Simulation summary

[PBEsol] (010) Sr2PtZn surface [Amm2], 8.9 Å film: work function = 2.96 eV
[rev-vdW-DF2] (010) Rb2ZrCl4Br2 surface [C2/m], 14.5 Å film: calculated minimum direct energy gap = 3.236 eV; vs experiment: bulk Rb2ZrCl4Br2 (alloy, Fm-3m): optical gap = 3.78 eV (optical band gap)